Calculated properties

GGA-PBEsol predicts that In4GaN4As [I-4m2] has a cell volume per atom of 16.6 Å³/atom.
GGA-PBEsol gives Bi2Si3O9 [P63/m] (+1.2% uniaxial strain along [1-100]) a cell volume per atom of 13.8 Å³/atom.
HSE gives ordered PbS0.25Se0.25Te0.5 [Pmmm] a cell volume per atom of 31.5 Å³/atom.
r²SCAN predicts that NaHCl2 [Pnnm] (uniaxial strain ε = +4.5% along [010]) has a cell volume per atom of 20.9 Å³/atom.
r²SCAN gives Zr5GaGe2 [I4/mcm] a cell volume per atom of 19.8 Å³/atom.
SOGGA predicts that RuPd5 [C2/m] (uniaxial strain ε = -1.6% along [100]) has a cell volume per atom of 14.0 Å³/atom.
PET-OMat-S (machine-learned potential) gives PbMgSeTe [P2/m] a cell volume per atom of 28.3 Å³/atom.
r²SCAN-L gives ordered Cd2PdGa0.5Al0.5 [P-6m2] (biaxial ε∥ = +1.2%, (0001) plane) a cell volume per atom of 19.1 Å³/atom.
GAM predicts that NbZr2C2 [Immm] has a cell volume per atom of 14.5 Å³/atom.
SevenNet-l3i5 (machine-learned potential) gives SrNi2P2 [I4/mmm] (biaxial ε∥ = +2.4%, (110) plane) a cell volume per atom of 17.3 Å³/atom.
GGA-PBEsol gives Mg2Pb3S3Se2 [Imm2] a cell volume per atom of 23.7 Å³/atom.
rev-vdW-DF2 predicts that ordered Hf0.5Ti0.5S2 [C2/m] has a cell volume per atom of 20.4 Å³/atom.
GGA-PBEsol gives Pt2Zn4GaSi [P-62m] a cell volume per atom of 15.1 Å³/atom.
GGA-PBEsol gives rock-salt GaTe [Fm-3m] (at 4 GPa) a cell volume per atom of 23.0 Å³/atom. Experiment gives GaTe (C2/m) at ambient pressure a volume of 29.94 Å³/atom (diffraction).
rev-vdW-DF2 gives CsInBiH [P3m1] a cell volume per atom of 33.2 Å³/atom.
PET-MAD-S 1.6 (machine-learned potential) gives Ga3B3As4Bi2 [P3m1] a cell volume per atom of 20.5 Å³/atom.
r²SCAN predicts that ordered Sr0.5Ca0.5Mg2O3 [C2/m] (biaxial ε∥ = +1%, (001) plane) has a cell volume per atom of 12.0 Å³/atom.
GGA-PBEsol gives Mn7Ni [I4/mmm] (remark: not the ground state; doubtful) a cell volume per atom of 10.3 Å³/atom.
r²SCAN predicts that TaMn2In [P4/mmm] (spins alternating (001) planes) has a cell volume per atom of 16.5 Å³/atom.
GGA-PBEsol predicts that TaAl2C2 [P63/mmc] has a cell volume per atom of 12.2 Å³/atom.
r²SCAN predicts that SrSnO3 [P63mc] (at 15 GPa) has a cell volume per atom of 13.3 Å³/atom. Experiment gives SrSnO3 (Pnma) at ambient pressure a volume of 13.13 Å³/atom (diffraction).
PET-MAD-S 1.6 (machine-learned potential) gives SrAuBi [P-6m2] a cell volume per atom of 30.3 Å³/atom. In the lab, SrAuBi (P63/mmc) shows a volume of 28.80 Å³/atom (diffraction).
HISS gives Sr4Hg3Ga [Pmm2] a cell volume per atom of 33.5 Å³/atom.
GGA-PBEsol gives Zn2GeSiAs4 [P1] a cell volume per atom of 22.0 Å³/atom.